Computed values

Ba₃NiTa₂O₉ (P-3m1) | DFT (PBE) | atomic volume 13.8 Å3/atom; vs experiment: volume = 13.53 Å³/atom (diffraction)
LaRhO3 (Pnma) | vdW-DF-cx | atomic volume 12.4 Å3/atom; vs experiment: volume = 12.43 Å³/atom (294 K, diffraction)